compound, symmetry, case, functional, remark, result, expt.
ordered Cd0.75Zn0.25S0.25Se0.75, "P3m1, #156", -, OFR2, -, calculated energy band gap 0.72 eV, -
HgCd2Te3, "Imm2, #44", -, r²SCAN, -, cell volume per atom 35.4 Å³ per atom, -
TiVCr2N4, "Pmm2, #25", external pressure of 4.5 GPa, mBEEF, doubtful, density of states within about 0.2 eV of the Fermi energy 0.260 states/eV per atom; spin polarization P close to the Fermi level -83.74 %; maximum spin magnetic moment on a single atom 2.578 Bohr magnetons, -
C4H8N2O4, "C2/m, #12", -, r2SCAN+D3(BJ), -, lattice constant a 8.141 Å; lattice constant b 10.43 Å; c lattice constant 4.098 Å; crystal density 1.505 g cm⁻³; average nearest-neighbour interatomic distance 1.126 Å; lattice parameter β (conventional cell) 110.0 deg, "a = 8.205, b = 10.506, c = 4.146 Å (X-ray diffraction, on the paper's own axes)"
Mn3Fe2Co2, "R3m, #160", "ε_biax = +1% in the (0001) plane, all other strains zero", HSE06, -, density of states within about 0.2 eV of the Fermi energy 0.850 states/eV per atom; E_strain 4.971 meV/atom; mean in-plane stress (negative in compression) 7.840 GPa, -
SrSnTeO6, "P312, #149", -, PBEsol, -, Θ_D (elastic) 393.6 K, -
Cu2HgSiSeTe3, "Cc, #9", -, WC, -, density of states within about 0.4 eV of the Fermi energy 0.333 states/eV per atom, -
CdPbCu4O6, Pmm2, -, SevenNet-0 (machine-learned potential), -, ΔE_f -0.72 eV per atom, -
Ba2BiTaO6, R-3, at 6 GPa, CHGNet 0.3.0 (machine-learned potential), -, cell volume per atom 15.5 Å³ per atom, -
Cr2FePt9, "P4/mmm, #123", -, LDA, -, magnetic moment per atom 0.81 μB/atom, -
C2H3P, "Cmc21, #36", -, MS2, -, calculated energy band gap 3.91 eV, -
AuCu2Sn3, "P63/mmc, #194", -, WC, -, density of states within about 0.4 eV of the Fermi energy 0.335 states/eV per atom, -